DFT results

AgBiP2Se6 in R-3 by r2SCAN+D3 => volume per atom 26 A^3/atom; vs measured: volume = 25.30 Å³/atom (293 K, diffraction)
pyrochlore ytterbium titanate by MS2 => net spin moment 0.2 μ_B/atom
BaSO4 in Pnma by BEEF-vdW => formation energy per atom -2.3 eV/atom; vs measured: formation enthalpy = -1473.2 kJ/mol (298 K)
BiCu3O2(SeO3)2Cl in Pmmn by r2SCAN+D3 => calculated band-gap energy 1.1 eV
Eu2O2(SO4) in C2/c by optB88-vdW => unit-cell edge length a 13.725 Å, b-axis length 4.232 Å, c-axis length 8.209 Å, beta 107.72 degrees
K2ZnSn2Se6 in P4/ncc by PBE => formation energy per atom -0.7 eV/atom
LiYF4 (YLF) in I41/a, on the r2SCAN structure by QSGW with the vertex => calculated minimum direct energy gap 14.24 eV; vs measured: band gap = 10.3 eV (scheelite, single crystal)
α-bismuth oxide in P21/c by RPBE => longitudinal velocity of sound 2.37 km s⁻¹, transverse speed of sound 1.51 km s⁻¹, Θ_D 177 K; vs measured: Debye temperature = 316 K (α)